CuAuCo (space group P3m1) by MACE-MPA-0 (machine-learned potential) (remark: without LO-TO splitting) => highest zone-center phonon frequency 219 cm⁻¹
C54 TiGe2, (100) in-plane biaxial strain of +1% by PET-OMat-S (machine-learned potential) (remark: without LO-TO splitting) => highest zone-center phonon frequency 279 cm⁻¹
Zn3Ga3Si2TaO14 (space group P321) by DFT (PBEsol) => volume 11.0 Å³ per atom
ordered Sr0.5Ca0.5Sb2 (space group P-1), (001) in-plane biaxial strain of -1% by PET-OMat-S (machine-learned potential) => lowest optical phonon at the zone centre (negative if imaginary) 35.77 cm⁻¹
RhSbSe (space group P213), at a pressure of 10 GPa by HSE12s => volume 18.4 Å³ per atom
ordered Sn0.1Si0.4Ge0.5 (space group Imm2) by HISS => calculated band gap 0.96 eV
K2TeO4 (space group I-42m) by DFT (PBEsol) => bulk modulus 18 GPa
Li2GeO3 (space group P212121) by hybrid DFT (HSE06) => volume 11.1 Å³ per atom [experiment: Li2GeO3 (Cmc21): volume 10.66 Å³/atom (diffraction)]
AlKSeS (space group C2) by DFT (PBEsol) => shear modulus (Hill average) 5.40 GPa, Young's modulus (Hill average) 14.40 GPa, highest zone-centre vibration of the computed cell 492.5 cm⁻¹, Poisson's ratio (Hill average) 0.333, longitudinal speed of sound in a polycrystal 3.041 km/s, transverse speed of sound in a polycrystal 1.522 km/s
6H-ZnS by DFT (r2SCAN) => lattice constant a 3.809 Å, lattice constant c 18.69 Å, density 4.134 g/cm³, mean distance to the nearest neighbour 2.333 Å, shortest distance from S to its first shell of neighbours 2.333 Å, longest distance from S to its first shell of neighbours 2.338 Å [experiment: a = 3.82, c = 18.72 Å (6H), density 4.099 g/cm³ (6H)]
Si5CGe4 (space group R3m) by DFT (PBEsol) => volume 19.0 Å³ per atom
wurtz-stannite Cu2MgSiS4 by r2SCAN+D4 => mean electronic relative permittivity 6.020, long-wavelength refractive index (mean over directions) 2.454
CoBaO2 (space group Cmcm) by hybrid DFT (HSE06) => net magnetic moment 0.25 μB per atom
AlCuMg (space group Cmcm) by DFT (r2SCAN) => formation energy -0.16 eV per atom
NbTaWMo (space group Pmmm) by DFT (PBEsol) => lowest optical phonon at the zone centre (negative if imaginary) 152.1 cm⁻¹, electron-phonon coupling constant λ 0.258, electrons' mean free path at 300 K 16.86 nm
ordered Ga0.4Al0.6P0.6As0.4 (space group Imm2), at a pressure of 2 GPa by RS-DDH => calculated smallest direct gap 2.203 eV
AlTe (space group R-3m) by r2SCAN+D3(BJ) => formation energy -0.43 eV per atom
AlTi4N2S (space group P-6m2) by HSE12s => lowest optical phonon at the zone centre (negative if imaginary) 132.8 cm⁻¹
Al10TaW (space group P312) by DFT (PBEsol) => formation energy -0.17 eV per atom
TiRuNiAl (space group F-43m) by DFT (PBEsol) => lowest optical phonon at the zone centre (negative if imaginary) 196.7 cm⁻¹
SnY2CaO6 (space group R3), (10-10) in-plane biaxial strain of +3% by GW (G₀W₀@PBE) => calculated smallest direct gap 5.087 eV
WOBr3 (space group C2/m), -2% axial strain in the [100] direction by r2SCAN+rVV10 (remark: without LO-TO splitting) => highest zone-center phonon frequency 522 cm⁻¹
kesterite-type ZnCu2SiTe4 by PET-OMat-S (machine-learned potential) => lowest optical phonon at the zone centre (negative if imaginary) 55.04 cm⁻¹
Ca3MnCuO5 (space group Imm2) by BLYP => calculated band gap 0.00 eV